First-principles data

We ran HSEsol on BaCuScSe3 (space group C2/m) and found that its theoretical bandgap is 1.1 eV.
When NaMgSb (space group P4/nmm) is calculated with HSE06, the theoretical bandgap is 1.6 eV.
We ran r2SCAN on TiTe (space group P63/mmc) and found that its enthalpy of formation is -0.8 eV atom⁻¹.
When LiCoFeO3 (space group C2/m) (gap: HSE06, wavelength: 589, thickness: 500) is calculated with an independent-particle absorption spectrum (r²SCAN+U, shifted to HSE06's gap), the theoretical blueshift of the optical absorption onset from the electronic band gap is 0.61 eV, the spread of the absorption onset energy E_onset between polarisations is 0.10 eV, the absorption coefficient at 589 nm is 0.00 per μm, the theoretical maximum solar cell efficiency for a film 500 nm thick is 2.6 %, the n at 589 nm is 2.31 and the double refraction for 589 nm light is 0.104.
We ran r2SCAN on SrNi5 (space group P6/mmm) and found that its crystal density is 7.46 g/cc, its energy relative to the most stable decomposition products is 42 meV/atom, its cohesive energy (E_coh) is 4.16 eV atom⁻¹ and its total density of states (TDOS) at EF is 0.90 per eV per atom.
We ran r2SCAN on GdV(BO3)2 (space group R-3) (element: Li) and found that its average lithium insertion voltage is 1.17 V.
We ran r²SCAN+rVV10 on Tl2SnTe2 (space group P-3m1) and found that its crystal density is 7.57 g/cc, its energy relative to the most stable decomposition products is 37 meV/atom, its cohesive energy (E_coh) is 2.92 eV atom⁻¹ and its total density of states (TDOS) at EF is 0.02 per eV per atom.
When MnWCl5 (space group C2/m) is calculated with r²SCAN+U+rVV10, the crystal density is 4.15 g/cc and the energy relative to the most stable decomposition products is 16 meV/atom.
When CrOF3 (space group P42/mnm) is calculated with r²SCAN+rVV10 (remark: the magnetic order is undecided), the maximum local magnetic moment is 1.03 μB, the magnetization is 0.20 T, the unsigned degree of spin polarisation at EF is 100 % and the energy of the lowest non-ferromagnetic order relative to the ferromagnetic state is 4 meV per magnetic atom.
When Ti6PbBi (space group F4132) is calculated with r2SCAN, the maximum local magnetic moment is 0.71 μB, the magnetization is 0.46 T, the unsigned degree of spin polarisation at EF is 37 % and the energy of the lowest non-ferromagnetic order relative to the ferromagnetic state is 21 meV per magnetic atom.
When Tl2PbCdSe4 (space group C2) is calculated with HSE06, the theoretical bandgap is 0.7 eV.
We ran r2SCAN on LaRu3As2 (space group P6/mmm) and found that its enthalpy of formation is -0.6 eV atom⁻¹.
When Ga3PSe3 (space group C2221) is calculated with DD-RSH-CAM with spin-orbit coupling, the theoretical difference between the lowest direct and fundamental band gaps (E_dir − Eg) in DD-RSH-CAM is 0.00 eV.
When MnP2O6 (space group I4122) is calculated with PBE, the volume is 30 Å³/atom. In the lab, MnP2O6 (C2/c) shows a volume of 12.59 Å³/atom (diffraction).
We ran r²SCAN+rVV10 on Cs2PtBr6 (space group P-3m1) and found that its crystal density is 5.24 g/cc and its cohesive energy (E_coh) is 3.03 eV atom⁻¹.
We ran r²SCAN+U on LiSbO3 (space group C2/m) and found that its net magnetic moment μ is 0.0 μB per atom.
When SrCr2O7 (space group P42/nmc) is calculated with HSE06, the theoretical min. direct gap is 3.95 eV.
When Tl3PS4 (space group P63) is calculated with HSE06, the theoretical min. direct gap is 2.92 eV. Experiment gives Tl3PS4 (Pnma) a band gap of 2.2 eV (from P K emission and absorption edges, error 0.3 eV, X-ray emission and absorption).
When TlCu2VS4 (space group I-4) is calculated with r2SCAN, the crystal density is 3.97 g/cc, the energy relative to the most stable decomposition products is 48 meV/atom and the cohesive energy (E_coh) is 3.97 eV atom⁻¹.
When LiMo2O5(AsO4) (space group Pmmn) is calculated with r²SCANh, the theoretical min. direct gap is 4.06 eV, the crystal density is 3.80 g/cc and the energy relative to the most stable decomposition products is 13 meV/atom.
When MoPO4 (space group Cmcm) is calculated with r2SCAN, the maximum local magnetic moment is 1.63 μB and the energy of the lowest non-ferromagnetic order relative to the ferromagnetic state is -83.9 meV per magnetic atom.
We ran r2SCAN on Ba2YCuS4 (space group C2/m) and found that its volume is 26 Å³/atom.
We ran r2SCAN on Gd4PdSb4 (space group R3m) (remark: the magnetic order is undecided) and found that its net magnetic moment μ is 0.0 μB per atom.
We ran r2SCAN on TiWRu2 (space group Fm-3m) (spin-paired calculation) and found that its enthalpy of formation is -0.2 eV atom⁻¹.
We ran HSE06 on RbAgPd2O4 (space group I4/mmm) and found that its theoretical bandgap is 0.4 eV.
When DyPt2Sb (space group P63/mmc) is calculated with PBE, the crystal density is 13.54 g/cc, the energy relative to the most stable decomposition products is 83 meV/atom and the total density of states (TDOS) at EF is 0.72 per eV per atom.
We ran r²SCAN+U+rVV10 on Mn2FeCl6 (space group P42/mnm) and found that its net magnetic moment μ is 0.0 μB per atom.
When Ba2LuInSe5 (space group Cmc21) is calculated with r²SCAN+rVV10, the rigidity modulus is 24 GPa and the Young modulus is 60 GPa.
When Se6Br4 (space group C2/m) is calculated with r²SCAN+D4, the crystal density is 4.15 g/cc and the energy relative to the most stable decomposition products is 94 meV/atom.
We ran PBEsol on UNi4P2 (space group P42/mnm) and found that its energy to promote an f electron to empty band states (Hubbard-I limit) is 2.8 eV.
When SrCu2PdO4 (space group P42/mmc) is calculated with r2SCAN, the transport spin polarization for the optimal current direction is 0.0 %, the max. AM spin splitting is 0.00 eV, the mean altermagnetic spin-splitting energy ⟨ΔE⟩ is 0.000 eV and the stabilization energy of the best altermagnetic state over the best non-altermagnetic state is -2.6 meV per magnetic atom.
When PtBe4Al (space group F-43m) is calculated with r2SCAN, the rigidity modulus is 141 GPa and the Young modulus is 330 GPa.